Calculated properties

formula, symmetry, theory, remark, share of the lattice thermal conductivity that is tunnelling between modes at 300 K by the Boltzmann equation in r2SCAN [%], ratio of the best direction's lattice thermal conductivity to the worst's at 300 K by the Boltzmann equation in r2SCAN, lattice thermal conductivity in its worst direction at 300 K by the Boltzmann equation in r2SCAN [W/(m K)], "mean width of the phonons, as a share of their frequency, at 300 K by the Boltzmann equation in r2SCAN [%]", mean lattice thermal conductivity at 300 K by the Boltzmann equation in r2SCAN [W/(m K)], experiment
lithium antimonide (Li₃Sb), P6₃/mmc, Boltzmann equation in r2SCAN+rVV10, relaxed again to a volume 11% larger than its try's, 6.70, 1.10, 2.84, 6.86, 3.04, "Li3Sb (Fm-3m): thermal conductivity 2 W/(m K) (polycrystal, 98% dense, 300 K, less the electrons' part, laser flash with Dulong-Petit heat capacity)"